Calculated properties

| Formula | Symmetry | System | Theory | Energy of formation [eV per atom] | measured |
|---|---|---|---|---|---|
| tetragonal Ca4CdIn3 | I4/mmm, #139 | - | DFT-r2SCAN | -0.5 | - |
| BeSnP2 | I-42d | - | r2SCAN+rVV10 | -0.3 | - |
| monoclinic Ge2MoO6 | C2/c, #15 | - | r2SCAN+U+rVV10 | -1.8 | - |
| Ce2PSe | I41/amd | - | DFT-r2SCAN | -2.0 | - |
| rhombohedral Pt3Te8 | R-3, #148 | - | r2SCAN+rVV10 | -0.3 | - |
| tetragonal RhPt3 | I4/mmm, #139 | - | OFR2 | 0.0 | - |
| rhombohedral Sr3InIrO6 | R-3c, #167 | - | DFT-r2SCAN | -2.3 | - |
| kesterite silver zinc tin sulfide | - | - | DFT-r2SCAN | -0.5 | - |
| Ba3Au8 | Immm | - | DFT-r2SCAN | -0.7 | - |
| rhombohedral Zn2Ti5N3 | R-3m, #166 | - | DFT-r2SCAN | -1.3 | - |
| tetragonal BaMg4Pb2 | P42/mnm, #136 | treated as non-magnetic | DFT-r2SCAN | -0.3 | - |
| rhombohedral Zr5In2C3 | R-3m, #166 | - | DFT-r2SCAN | -0.9 | - |
| trigonal Mg2Ga2SeS4 | P-3m1, #164 | - | r2SCAN+rVV10 | -1.2 | - |
| Fe2AsP | Pmc21 | - | DFT-r2SCAN | -0.2 | - |
| AuSCl | P-1 | - | rev-vdW-DF2 | -0.2 | - |
| Ni13Zn3 | Im-3m | - | DFT-r2SCAN | -0.1 | - |
| V3Mo3Si2 | R32 | - | DFT-r2SCAN | -0.5 | - |
| orthorhombic ZrTiCo | Imma, #74 | - | DFT-PBEsol | -0.3 | - |
| tetragonal RbAlTe2 | I4/mcm, #140 | - | r2SCAN+rVV10 | -1.0 | - |
| ScPtZn | Cmcm | - | DFT-r2SCAN | -1.0 | - |
| rucklidgeite (PbBi2Te4) | - | - | vdW-DF-cx | -0.3 | formation enthalpy -150 kJ/mol |
| skutterudite cobalt triantimonide | - | - | DFT-r2SCAN | -0.1 | formation enthalpy -66 kJ/mol (298 K, thermochemical tables) |
| orthorhombic AgCd2AlS4 | Pmn21, #31 | - | DFT-r2SCAN | -0.9 | - |
| monoclinic Li5TaO5 | C2/m, #12 | - | r2SCANh | -2.5 | - |
| orthorhombic Ce2ZnAs4 | Cmm2, #35 | - | r2SCAN+rVV10 | -1.1 | - |
| monoclinic cadmium orthovanadate | C2/m, #12 | - | r2SCAN+U | -2.0 | - |
| NdW6Te8 | R-3 | - | r2SCAN+rVV10 | -0.2 | - |
| D019 Mg0.25Cd0.75 | - | - | MS2 | -0.1 | formation enthalpy -20.8 kJ/mol for MgCd3, or -0.0538 eV/atom (298 K) |
| tetragonal NdSbTe | P4/nmm, #129 | - | r2SCAN+rVV10 | -1.4 | - |
| monoclinic Zn2CoTeO6 | C2/c, #15 | - | r2SCAN+U | -1.5 | - |
| AgCuZnGeTe4 | I-4 | - | DFT-r2SCAN | -0.2 | - |
| rhombohedral PtTe | R-3m, #166 | - | vdW-DF3-opt2 | -0.3 | - |